DFT results

compound; symmetry; case; functional; remark; result; measured
ZnHfN₂; I-42d, tetragonal; +0.8% biaxial strain in the (001) plane; PET-MAD-S 1.6 (machine-learned potential); -; volume 13 Å³/atom; -
Hf₂ZrN₂; R-3m, rhombohedral; -; PET-MAD-S 1.6 (machine-learned potential); -; "elastic constant C44 109.7 GPa; Poisson's ratio (Hill average) 0.249; longitudinal speed of sound in a polycrystal 5.388 km/s; transverse speed of sound in a polycrystal 3.114 km/s; elastic Debye temperature 426.2 K"; -
MoZn₄; Im-3m, cubic; -; DFT (r2SCAN); -; "density 5.729 g/cm³; mean distance to the nearest neighbour 2.562 Å; lattice constant a 5.918 Å; mean distance from the Zn site to its 2 nearest neighbours 2.562 Å"; -
BaSnN2; I-42d; -; rSCAN; -; volume 19 Å³/atom; -
Au₂Ga₂Se₃S; Pm, monoclinic; -; r²SCAN+D3(BJ); -; volume 24 Å³/atom; -
LuSi₂TaO₈; I-4, tetragonal; -; DFT (PBEsol); -; elastic Debye temperature 584.8 K; -
CaLaPd; Cmcm, orthorhombic; -; optB86b-vdW; doubtful: it includes the strain energy of another functional's geometry; formation energy -0.5 eV/atom; -
CdZn3S4; R3m; -; WC; -; theoretical smallest direct gap 1.421 eV; Cd0.25Zn0.75S (alloy, P63mc): band gap 3.2 eV (film, optical absorption)
Au₄S₄IBr₃; P1, triclinic; -; HSE06+D3(BJ); -; "transverse speed of sound in a polycrystal 1.514 km/s; elastic Debye temperature 171.9 K"; -
LaOsSi3; I4mm; -3% biaxial strain in the (001) plane, other dimensions held; PET-OMat-S (machine-learned potential); without LO-TO splitting; highest zone-center phonon frequency 417 cm-1; -
HfTiBS; P6₃mc, hexagonal; -; hybrid DFT (HSE06); -; volume 14 Å³/atom; -
PbGe₇; Pmm2, orthorhombic; -; GFN1-xTB (tight binding); -; volume 26 Å³/atom; -
SrZrF₆ (strontium hexafluorozirconate); Fm-3m, cubic; -; PET-MAD-S 1.6 (machine-learned potential); -; "shear modulus (Hill average) 16.01 GPa; Young's modulus (Hill average) 43.57 GPa; elastic constant C11 137.3 GPa; elastic constant C12 9.63 GPa; elastic constant C44 2.92 GPa; Poisson's ratio (Hill average) 0.361"; -
NaAlSi; P-6m2, hexagonal; -; GAM; without LO-TO splitting; highest zone-center phonon frequency 464 cm-1; -
AgYSSe; R3m, rhombohedral; on the lattice of NaYSSe; PBEsol+D3(BJ)+SOC; -; theoretical smallest direct gap 1.990 eV; -
NaYSeTe; R3m, rhombohedral; -; hybrid DFT (HSE06); -; theoretical band gap 2.0 eV; -
MgCdZn₂Te₄; R3m, rhombohedral; -; DFT (PBEsol); -; formation energy -0.5 eV/atom; -
CdZn₅S₄Se₂; P3m1, trigonal; -; hybrid DFT (HSE06); -; "theoretical smallest direct gap 1.858 eV; hole mass (harmonic mean over directions) 0.489 m_e"; -
In₃IrAu₂; P4/mmm, tetragonal; on the lattice of Mg3IrAu2; rMS-RPBEl; -; density of states within about 0.2 eV of the Fermi level 0.399 states/eV per atom; -
Pb₂SeTe; R-3m, rhombohedral; +1.5% biaxial strain in the (0001) plane; CHGNet 0.3.0 (machine-learned potential); without LO-TO splitting; highest zone-center phonon frequency 103 cm-1; -
SrGe₅Te₆; C2/m, monoclinic; -; r²SCAN+rVV10+SOC; -; volume 28 Å³/atom; -
Rb₂LaBiS₄; P2/m, monoclinic; -; SG4; -; "mean electronic relative permittivity 5.901; long-wavelength refractive index (mean over directions) 2.429"; -
In3Ga2Al2P7; R3m; -; DFT (r2SCAN); -; mean electron effective mass 0.21 m_e; -
NiAgCu₃; Imm2, orthorhombic; +3% biaxial strain in the (001) plane; hybrid DFT (HSE06); -; theoretical band gap 0.0 eV; -
Al₃BN₄; P-43m, cubic; +1% biaxial strain in the (110) plane; r²SCAN+D4; -; "lowest optical phonon at the zone centre (negative if imaginary) 348.8 cm⁻¹; mean electronic relative permittivity 4.503; long-wavelength refractive index (mean over directions) 2.122"; -
La₂Zr₂O₅Te₂; I4/mmm, tetragonal; -; MACE-MPA-0+D3(BJ) (machine-learned potential); doubtful: it relaxed to a cell whose proportions differ from the given one's by over 8%; volume 20 Å³/atom; -
SrCdSi; P63/mmc; -; PET-MAD-S 1.6 (machine-learned potential); -; "elastic constant C44 33.28 GPa; Poisson's ratio (Hill average) 0.195; longitudinal speed of sound in a polycrystal 4.551 km/s; transverse speed of sound in a polycrystal 2.801 km/s; elastic Debye temperature 308.8 K"; -
ZrTiNi6; Cmmm; -; hybrid DFT (HSE06); without LO-TO splitting; highest zone-center phonon frequency 257 cm-1; -
Zr₂C (dizirconium carbide); P-3m1, trigonal; on the lattice of Nb2C; OFR2; -; "density of states within about 0.2 eV of the Fermi level 0.702 states/eV per atom; mean Fermi velocity 3.309 10⁵ m/s"; -
CaLa₂Al₂; Cmmm, orthorhombic; -; PET-MAD-S 1.6 (machine-learned potential); -; formation energy -0.3 eV/atom; -
CrWPt₈Pd₂; Fmmm, orthorhombic; -; hybrid DFT (HSE06); -; volume 15 Å³/atom; -
InAlAsSb; Pmm2; -; SevenNet-0 (machine-learned potential); -; volume 30 Å³/atom; -